Simulation summary

[r²SCAN] Sc₃GaO (Cmcm): formation energy per atom = -1.67 eV atom⁻¹
[PET-OMAD-S (machine-learned potential)] Ba₄Mg₄PbGe₃ (I4mm): formation energy per atom = -0.53 eV atom⁻¹
[r²SCAN] BaCa₂MgSe₄ (Cmcm): formation energy per atom = -2.09 eV atom⁻¹
[r2SCAN+SOC] CsCu₂Cl₂I (P2₁/m) (remark: doubtful: it includes the strain energy of another functional's geometry): formation energy per atom = -1.08 eV atom⁻¹
[LDA] Si₄C (I4₁/amd) (remark: doubtful: it includes the strain energy of another functional's geometry): formation energy per atom = 0.25 eV atom⁻¹
[r²SCAN] WSiO₄ (I4₁md): formation energy per atom = -2.29 eV atom⁻¹
[LDA] CrIr2Rh (I-4m2) (remark: doubtful: it includes the strain energy of another functional's geometry): formation energy per atom = -0.11 eV atom⁻¹
[r²SCAN] BaLa3 (R-3m): formation energy per atom = 0.10 eV atom⁻¹
[PET-OMAD-S (machine-learned potential)] ordered In₂.₅Ga₀.₅AlNP₃ (Cm): formation energy per atom = -0.19 eV atom⁻¹
[MACE-MPA-0 (machine-learned potential)] ordered TaPbSe₁.₅S₀.₅ (Cm): formation energy per atom = -0.71 eV atom⁻¹
[r2SCAN+D3(BJ)] Hf₂Sn₃Se₁₀ (C2/m): formation energy per atom = -0.84 eV atom⁻¹
[PET-OMAD-S (machine-learned potential)] Zr₂Pd₂InBi (I4̄2d): formation energy per atom = -0.62 eV atom⁻¹
[PET-MAD-S 1.6 (machine-learned potential)] CsRb2LaF6 (C2/m): formation energy per atom = -3.51 eV atom⁻¹
[r²SCAN] HfW3N2 (P4mm): formation energy per atom = -0.65 eV atom⁻¹
[PET-MAD-S 1.6 (machine-learned potential)] SrMg2PtGe (I4mm): formation energy per atom = -0.71 eV atom⁻¹
[PBEsol] TiCu₅Ag₃ (Imm2): formation energy per atom = 0.11 eV atom⁻¹
[PBEsol] Sr₂Mg₂Ag₃AuZn₂ (C2): formation energy per atom = -0.29 eV atom⁻¹
[LDA] Mg₂LaSnGe (I4mm) (remark: doubtful: it includes the strain energy of another functional's geometry): formation energy per atom = -0.50 eV atom⁻¹
[HSE06] chalcopyrite ZnSiAs₂ (I4̄2d) (remark: doubtful: it includes the strain energy of another functional's geometry): formation energy per atom = -0.29 eV atom⁻¹ [measured: formation enthalpy -92.9 kJ/mol]
[N12] Pt₃Ir₂Al (Cmmm): formation energy per atom = -0.26 eV atom⁻¹
[optPBE-vdW] Co3NiB4 (Cm): formation energy per atom = -0.31 eV atom⁻¹
[LDA] ordered In₀.₂Al₀.₈As₀.₄Sb₀.₆ (Cm) (remark: doubtful: it includes the strain energy of another functional's geometry): formation energy per atom = -0.26 eV atom⁻¹
[r²SCAN] Pb4S3Se (P21/m): formation energy per atom = -0.68 eV atom⁻¹
[vdW-DF-C09] MoInO4 (Cmmm) (remark: doubtful: it includes the strain energy of another functional's geometry): formation energy per atom = -1.93 eV atom⁻¹
[LDA] ordered AlP₀.₂₅As₀.₂₅Sb₀.₅ (P3m1) (remark: doubtful: it includes the strain energy of another functional's geometry): formation energy per atom = -0.27 eV atom⁻¹
[HSE06] Pb₃O₄ (P4₂/mbc): formation energy per atom = -0.97 eV atom⁻¹ [measured: formation enthalpy -718.6 kJ/mol, or -1.064 eV/atom (298 K, Kubaschewski thermochemical tables)]
[SCAN+rVV10] TaTi3Mo5 (Cm) (remark: doubtful: it includes the strain energy of another functional's geometry): formation energy per atom = -0.11 eV atom⁻¹
[HSE06] CoTiRhSe₄ (Cm) (remark: doubtful: it includes the strain energy of another functional's geometry): formation energy per atom = -0.91 eV atom⁻¹
[optB88-vdW] PdCrO₄ (I4₁md) (remark: doubtful: it includes the strain energy of another functional's geometry): formation energy per atom = -1.36 eV atom⁻¹
[HSE06] Sc₃CoIn (P6₃/mmc) (remark: doubtful: it includes the strain energy of another functional's geometry): formation energy per atom = -0.28 eV atom⁻¹
[AM05] Sr₂Mg₂Zn₃CuSi₄ (Cm) (remark: doubtful: it includes the strain energy of another functional's geometry): formation energy per atom = -0.25 eV atom⁻¹
[PET-MAD-S 1.6 (machine-learned potential)] SrBiCuS₂Te (Cmcm): formation energy per atom = -0.94 eV atom⁻¹